DFT results

Task: estimate the HSE06 result for CoOsO4 [C2/m].
Answer: calculated least direct gap 1.03 eV, density 8.23 g/cm³ and energy above competing phases 81 meV/atom

Task: estimate the r²SCAN+rVV10 result for Ba5Zn3O [P4/mmm].
Answer: calculated band gap 0.00 eV

Q: What does RPBE give for Ba2P(0001) surface [R-3m]?
A: The adsorption energy of N by RPBE is -0.26 eV.

Task: estimate the r²SCAN+rVV10 result for InSn2Se2Br(001) surface [P2_1/m].
Answer: surface energy 0.25 J/m²

Task: estimate the r2SCAN result for Ba2ZnHfO5 [Imma].
Answer: bulk modulus 122 GPa

Task: estimate the r2SCAN result for Co5B2As [I4/mcm].
Answer: largest atomic moment 1.40 μB, magnetisation 0.89 T, size of the spin polarisation at Fermi level 8 % and lead of parallel spins over the best other order 6 meV per magnetic atom

Task: estimate the r2SCAN result for KLiTa4Te3 [Cmcm].
Answer: formation energy -0.58 eV per atom

Q: What does r²SCAN+rVV10 give for Zn15GeF32 [Cmmm] (no spin)?
A: The volume is 11.7 Å³ per atom.

Q: What does r²SCAN+rVV10 give for Ba3TaF11 [Cmc2_1]?
A: The net magnetic moment is 0.00 μB per atom.

Q: What does r²SCAN+rVV10 give for W2CrZn3Al6 [P2_1/m]?
A: The volume is 14.4 Å³ per atom.

Q: What does r2SCAN give for a (110)-oriented surface of rutile (TiO2)?
A: The ionization potential is 7.61 eV.
As measured, the (110) surface of TiO2 (P42/mnm) has an ionisation energy of 8 eV ((110) face).

Q: What does r²SCAN+U give for GeMoO4 [P2_12_12]?
A: The formation energy is -1.90 eV per atom.